SCAN predicts that tetragonal KLaSn$_2$O$_6$ (P4/mmm) has an average volume per atom of 13 Å³ per atom.
Experiment gives unstrained C6H8N10O10 (P-1) a volume of 10.11 Å³/atom (173 K, diffraction). r2SCAN+D3(BJ) predicts that triclinic C$_6$H$_8$N$_{10}$O$_{10}$ (P$\bar{1}$) (-0.5% biaxial strain in the (001) plane) has an average volume per atom of 10 Å³ per atom.
MACE-MPA-0 (machine-learned potential) gives trigonal GaAl$_2$P$_3$ (P3m1) (-0.8% uniaxial strain along [0001]) an average volume per atom of 21 Å³ per atom.
DFT (r2SCAN) gives cubic MgPb$_3$Se$_4$ (P$\bar{4}$3m) an average volume per atom of 36 Å³ per atom.
Experimentally, As2Se3 (C2/m) has a volume of 23.13 Å³/atom (diffraction). PET-OMAD-S+D3(BJ) (machine-learned potential) gives monoclinic As$_2$Se$_3$ (C2/m) an average volume per atom of 21 Å³ per atom.
HSE06+D3 predicts that triclinic C$_4$H$_{20}$Cl$_6$Ir$_2$O$_6$ (P$\bar{1}$) (+1.5% uniaxial strain along [100]) has an average volume per atom of 11 Å³ per atom.
DFT (r2SCAN) gives YLuN2 (P-3m1) (at 8 GPa) an average volume per atom of 13 Å³ per atom.
EAM (force field) gives Pt12CoNi2 (I4/m) an average volume per atom of 14 Å³ per atom.